First-principles data

When YNb3C3 in C2/m is calculated with r²SCAN, the atomic volume is 14.0 Å3/atom.

When Ga$_2$Mg$_2$N$_5$P in Cm, monoclinic is calculated with r2SCAN+rVV10, the atomic volume is 11.0 Å3/atom.

Experiment gives AgGaS2 (I-42d) a volume of 21.15 Å³/atom (diffraction). When AgGaS$_2$ (silver thiogallate) in R-3m, rhombohedral is calculated with r²SCAN, the atomic volume is 17.7 Å3/atom.

We ran r2SCAN+rVV10 on Cu$_2$LaPd in Cmcm, orthorhombic and found that its atomic volume is 18.1 Å3/atom.

When Bi4Te5 in P4/mmm is calculated with r2SCAN+rVV10, the atomic volume is 35.2 Å3/atom.

We ran r²SCAN on O$_5$TaY$_2$ in P4$_2$/m, tetragonal and found that its atomic volume is 13.7 Å3/atom.

We ran r²SCAN on Au3B7O13Cl in F-43c and found that its atomic volume is 9.9 Å3/atom.

When Mo$_2$O$_6$Ta in P4$_2$nm, tetragonal is calculated with HSE06, the atomic volume is 11.6 Å3/atom.

When OSnSr in P2$_1$/m, monoclinic is calculated with r²SCAN, the atomic volume is 21.8 Å3/atom.

We ran PBEsol on LuO$_7$PtRbTe in Ima2, orthorhombic and found that its atomic volume is 12.8 Å3/atom.

We ran r²SCAN on B$_2$Co$_2$LaNi$_6$Y in P6/mmm, hexagonal and found that its atomic volume is 12.6 Å3/atom.

When AuCaO$_2$ in Pmmm, orthorhombic (ISPIN = 1) is calculated with r²SCAN, the atomic volume is 14.6 Å3/atom.

We ran r2SCAN+rVV10 on InTeZn in Pmm2, orthorhombic and found that its atomic volume is 28.2 Å3/atom.

We ran r²SCAN on Cr$_2$Ge in P-3m1, trigonal and found that its atomic volume is 14.7 Å3/atom.

We ran r²SCAN on InSb$_4$ScSr$_3$ in P-4m2, tetragonal and found that its atomic volume is 32.4 Å3/atom.

When BiNNi$_3$ in Pm-3m, cubic is calculated with r2SCAN+rVV10, the atomic volume is 12.3 Å3/atom.

We ran r2SCAN+rVV10 on AgSbTe in P2/c, monoclinic and found that its atomic volume is 30.6 Å3/atom.

When Bi$_2$Fr$_2$RaSr in Pmc2$_1$, orthorhombic is calculated with r2SCAN+rVV10, the atomic volume is 49.6 Å3/atom.

We ran r2SCAN+rVV10 on Na4BaTe3 in R-3m and found that its atomic volume is 34.4 Å3/atom.

When Ge$_3$Nb in P2$_1$/c, monoclinic is calculated with r²SCAN, the atomic volume is 19.0 Å3/atom.

When Sc2Te2S in R-3m is calculated with r2SCAN+rVV10, the atomic volume is 26.0 Å3/atom.

We ran r²SCAN on BaSe$_4$V in Pna2$_1$, orthorhombic and found that its atomic volume is 26.2 Å3/atom.

When B$_2$FeO$_6$Ti in R-3, rhombohedral is calculated with r2SCAN+U, the atomic volume is 9.3 Å3/atom.

We ran r²SCAN on Ba$_3$MgTe$_4$ in Pnma, orthorhombic and found that its atomic volume is 39.9 Å3/atom.

When O$_7$RuTeTi in P2$_1$, monoclinic is calculated with r2SCAN+rVV10, the atomic volume is 10.8 Å3/atom.

We ran rev-vdW-DF2 on Fe$_4$NbSn$_2$Zr in P4/mmm, tetragonal and found that its atomic volume is 14.7 Å3/atom.

We ran r²SCAN on Cu$_8$Mn$_4$Ni$_3$Pd in P4/mmm, tetragonal and found that its atomic volume is 12.1 Å3/atom.

We ran r²SCAN on Ag$_2$CaS$_4$W in Imma, orthorhombic and found that its atomic volume is 22.3 Å3/atom.

We ran r2SCAN+U on CeMnInCl6 in P42nm and found that its atomic volume is 30.5 Å3/atom.

When PRuSe in P2$_1$/c, monoclinic is calculated with r2SCAN+rVV10, the atomic volume is 16.4 Å3/atom.

We ran r²SCAN on CsCl-type cobalt aluminide and found that its atomic volume is 11.4 Å3/atom.

We ran r²SCAN on Ba$_3$FeN$_4$Ti in P2$_1$/m, monoclinic and found that its atomic volume is 20.2 Å3/atom.